Computed values

H5O2F (space group C2, no. 5) was studied in r²SCAN, where its calculated bandgap equals 6.6 eV.

Within r²SCAN, the calcium platinum boride CaPtB (space group P-6m2, no. 187) is found to have a calculated bandgap of 0.0 eV.

Within HSE, BiSbSe2S (space group P3m1, no. 156) is found to have a calculated bandgap of 1.0 eV.

the potassium lead tin antimonide K2PbSnSb2 (space group P3m1, no. 156) was studied in HSE, where its calculated bandgap equals 0.6 eV.

Within HSE, BaZn2V2O8 (space group P-3) is found to have a calculated bandgap of 5.3 eV.

perovskite potassium trifluorocuprate(II) (space group I4/mcm, no. 140) was studied in HSE, where its calculated bandgap equals 4.4 eV.

Within r²SCAN, lithium nitride hydride (space group I41/a, no. 88) is found to have a calculated bandgap of 2.4 eV.

cesium hexabromobismuthate(III) (space group P42/m, no. 84) was studied in DD-r2SCANH with spin-orbit coupling, where its calculated bandgap equals 4.3 eV.

antiperovskite Ni3InN was studied in r²SCAN, where its calculated bandgap equals 0.0 eV.

KTeO2F (space group P21/m, no. 11) was studied in HSE, where its calculated bandgap equals 4.5 eV.

SnGeTe2 (space group R3m) was studied in r2SCAN+rVV10, where its calculated bandgap equals 0.4 eV.

Within HSE, Li2AlO2F (space group P-3m1, no. 164) is found to have a calculated bandgap of 8.7 eV.

Within r²SCAN, LuInAl2 (space group P4/mmm) is found to have a calculated bandgap of 0.0 eV.

Within GGA-PBEsol, Sr3SnGeN2 (space group P21/m, no. 11) is found to have a calculated bandgap of 0.0 eV.

Within r2SCAN+rVV10, TlLaGeCl6 (space group P3) is found to have a calculated bandgap of 3.4 eV.

NbNi4Ga3 intermetallic (space group Im-3m, no. 229) was studied in r²SCAN, where its calculated bandgap equals 0.0 eV.

Within r2SCAN+rVV10, the cesium palladium gold hydride Cs6PdAu4H18 (space group I4/mmm, no. 139) is found to have a calculated bandgap of 2.9 eV.

the potassium tin arsenide KSnAs (space group P63mc, no. 186) was studied in HSE, where its calculated bandgap equals 0.9 eV. Experimentally, it has an optical gap of 0.65 eV (from a Tauc plot for an indirect gap, at an unstated temperature, by diffuse reflectance).

Within HSE, monoclinic scandium oxide fluoride (space group P21/c, no. 14) is found to have a calculated bandgap of 6.5 eV.

Within r²SCAN, TiVB2P (space group R3m, no. 160) is found to have a calculated bandgap of 0.0 eV.

dimercury sulfate (space group C2, no. 5) was studied in HSE, where its calculated bandgap equals 3.3 eV.

RhCu7Be8 intermetallic (space group Pm-3m, no. 221) was studied in r²SCAN, where its calculated bandgap equals 0.0 eV.

Rb2LiScF6 (space group Fm-3m) was studied in HSE, where its calculated bandgap equals 9.4 eV.

Within r²SCAN, Ta6NbAl intermetallic (space group Pm-3, no. 200) is found to have a calculated bandgap of 0.0 eV.

digallium trisulfide (space group Cmc21, no. 36) was studied in r2SCAN+rVV10, where its calculated bandgap equals 1.1 eV. Measurements on Ga2S3 (α, monoclinic, Cc) find an optical gap of 3.44 eV.

Within r2SCAN+rVV10, the beryllium aluminum fluoride BeAlF5 (space group P321, no. 150) is found to have a calculated bandgap of 9.0 eV.

thallium monofluoride (space group Cmcm, no. 63) was studied in HSE, where its calculated bandgap equals 3.5 eV.

Within HSE, TlAlO2 (space group R-3c) is found to have a calculated bandgap of 3.4 eV.

Within an optimally tuned hybrid with spin-orbit coupling, magnesium indium telluride (space group I-42m, no. 121) is found to have a calculated bandgap of 1.6 eV.

the rubidium calcium antimonide RbCaSb (space group P4/nmm, no. 129) was studied in HSE, where its calculated bandgap equals 2.1 eV.

Within HSE, CrVO4-type titanium(III) orthophosphate is found to have a calculated bandgap of 3.2 eV.

Within HSE, SrCaZnBiAs (space group Cmc21, no. 36) is found to have a calculated bandgap of 0.5 eV.